Na3Fe(NH3)(CN)5·7H2O (P-1): calculated and measured properties

Volume
- calculated, r²SCAN+rVV10: 9.61 Å³/atom
- expt.: 10.20 Å³/atom (diffraction)